First-principles data

- Bi2Br3I6Rb3 in No. 14: r2SCAN+rVV10 heat of formation -1.2 eV atom⁻¹
- CuGeAsSe in R3m: HSE06+D3 theoretical density 5.75 g/cm3, energy above the convex hull of competing phases -1 meV atom⁻¹
- HgNa2Pb in No. 63: r2SCAN+rVV10 average volume per atom 28 Å³ per atom
- CrCu7La8O24 in No. 221: r2SCAN+U heat of formation -2.4 eV atom⁻¹
- Ca5Ga6O14 in Cmc21, pH: 7: a Pourbaix diagram (r2SCAN, with tabulated energies of ions and oxides) Pourbaix decomposition energy at pH 7 and 1.23 V 0.24 eV atom⁻¹, atomic fraction lost to dissolution or gas evolution at pH 7 and 1.23 V (excluding O and H) 46 %, volume of O-bearing solid corrosion products normalized to the volume of material consumed (pH 7, 1.23 V) 0.5
- Bi2O5Zr in No. 62: evGW0 from r2SCAN minimum direct band gap (evGW0) 2.68 eV
- In5PdPr in No. 123: r²SCAN heat of formation -0.6 eV atom⁻¹
- zinc molybdenum oxide in No. 12: r2SCAN+U net spin moment 0.0 μ_B/atom